B3LYP run on CrNaRb2Cl6 (Fm-3m) finished: calculated max. energy gap near E_F = 4.066 eV, calculated E_LUMO − E_HOMO = 4.066 eV, maximum local spin moment = 2.703 μ_B
HISS run on Al3GaAs4 (P3m1), neutral point defect Ga_As (site 7 of 8), simulation box of 64 atoms finished: calculated max. energy gap near E_F = 0.749 eV, calculated E_LUMO − E_HOMO = 0.000 eV [experiment: undoped Ga0.25Al0.75As (alloy, F-43m): band gap = 2.0 eV (300 K, indirect, Schottky barrier photoresponse)]
r2SCAN+rVV10 run on Ni4CaO8 (R-3m), point defect As_Ni (site 1 of 2), 1 out of 8 finished: calculated max. energy gap near E_F = 0.279 eV, calculated E_LUMO − E_HOMO = 0.279 eV
B1WC run on BiTaO4 (bismuth tantalate) (P-1), point defect Hf_Ta (site 2 of 2), 1 out of 4 finished: calculated max. energy gap near E_F = 2.845 eV, calculated E_LUMO − E_HOMO = 0.000 eV [experiment: undoped BiTaO4 (P-1): band gap = 3.06 eV (powder, UV-vis diffuse reflectance)]